Cu2Se (F-43m): theory against experiment

### Volume
| source | value | notes |
|---|---|---|
| PET-MAD-S 1.6 (machine-learned potential) | 15.83 Å³/atom | calculated |
| GGA-PBEsol | 15.32 Å³/atom | calculated |
| GGA-PBE | 16.41 Å³/atom | calculated |
| measured | 16.60 Å³/atom | diffraction |

### Lattice constant a
| source | value | notes |
|---|---|---|
| GGA-PBE | 5.818 Å | calculated |
| measured | 5.84 Å | cubic F-43m |